In the lab, ZrTiO4 (alloy, Pbcn) shows a formation enthalpy of -2024 kJ/mol, or -3.496 eV/atom (298.15 K, oxide-melt solution calorimetry). LDA predicts that ordered Zr₀.₅Ti₀.₅O₂ (Pmmn) has an E_form of -3.57 eV atom⁻¹.
PBEsol gives WHfS3Se (P3m1) a DOS within ~0.2 eV of EF of 0.257 states/eV per atom.
PBE+D3(BJ) predicts that Cu (I4/mmm) has a DOS within ~0.2 eV of EF of 0.305 states/eV per atom.
LDA+U gives FeMgO₃ (R3̄) a DOS within ~0.2 eV of EF of 0.314 states/eV per atom, a spin polarisation in the vicinity of the Fermi level of 100 % and a maximum local spin moment of 3.594 Bohr magnetons.
PET-OMat-S (machine-learned potential) gives a freestanding sheet of As₂SeS₂ (+1% biaxial strain in its plane) an E_strained − E_unstrained of 0.632 meV atom⁻¹ and a mean normal membrane stress (tension positive) of 0.188 N/m.
PBEsol gives MoTiCN (P3m1) a DOS within ~0.2 eV of EF of 0.882 states/eV per atom and a mean Fermi velocity ⟨vF⟩ of 2.610 10⁵ m/s.
LDA predicts that Ni₂PtGeSi₂ (Pmm2) (at 16 GPa) has a DOS within ~0.4 eV of EF of 0.251 states/eV per atom.
PBEsol predicts that YLaO₃ (P3m1) (+3% biaxial strain in the (0001) plane) has an E_strained − E_unstrained of 19.42 meV atom⁻¹ and a mean in-plane normal stress in the tension-positive convention of 6.921 GPa.